strontium nickel tungstate (space group I4/m, no. 87) by PBEsol => maximum local spin moment 1.565 μB; vs measured: ordered moment = 1.9 μB (tetragonal B-site ordered double perovskite, for Ni, 1.5 K, neutron powder diffraction)
Y3CuS6 (space group P-1) by MACE-MPA-0 (machine-learned potential) (remark: without LO-TO splitting) => top zone-centre optical mode 339 1/cm